- tetragonal La2MgPd2 intermetallic [P4/mbm], (2 0 1) surface plane: r2SCAN work function 2.95 eV
- cubic Sr3Rh4Sn4 intermetallic [I-43m], (1 1 0) surface plane: r2SCAN work function 2.75 eV
- hexagonal YScAl intermetallic [P63/mmc], (10-13) surface plane: r2SCAN work function 3.30 eV
- TiCrAs2 [P-3m1], (01-12) surface: r2SCAN work function 4.52 eV
- orthorhombic Y2Co3Al9 intermetallic [Cmcm], (1 1 0) surface plane, no spin: r2SCAN work function 4.32 eV
- monoclinic palladium boride (Pd6B) [C2/c], (1 1 0) surface plane: r2SCAN work function 4.53 eV
- rhombohedral rubidium palladium germanide (Rb6PdGe2) [R-3m], (0001) surface plane: r2SCAN work function 1.94 eV
- orthorhombic hafnium mercury nitride (Hf3HgN) [Cmcm], (0 1 0) surface plane: r2SCAN work function 4.57 eV
- FeNiSi [Pnma], (100) surface: r2SCAN work function 4.16 eV
- sillenite-type Bi12GaO20, (1 1 0) surface plane: r2SCAN work function 5.21 eV
- dhcp lanthanum, (10-11) surface plane: r²SCAN+rVV10 work function 3.12 eV [lab value: La (P63/mmc): work function 3.5 eV (photoelectric measurement)]
- hexagonal scandium zinc nitride (Sc2ZnN) [P63/mmc], (10-10) surface plane: r2SCAN work function 2.68 eV